How well do first-principles methods describe Cs2LiGaF6 (P-3m1)?

Volume: calculated: DFT-LDA 15.61 Å³/atom; HSE06 hybrid DFT 17.62 Å³/atom; r²SCAN+rVV10 16.42 Å³/atom; r2SCAN meta-GGA 16.97 Å³/atom; PET-MAD-S 1.6 (machine-learned potential) 16.87 Å³/atom; DFT (PBEsol) 16.86 Å³/atom; DFT (PBE) 18.23 Å³/atom; PBE0 17.59 Å³/atom | expt.: 17.20 Å³/atom (diffraction)
Lattice constant a: calculated: DFT (PBEsol) 6.196 Å | expt.: 6.249 Å (diffraction)
Lattice constant c: calculated: DFT (PBEsol) 5.073 Å | expt.: 5.086 Å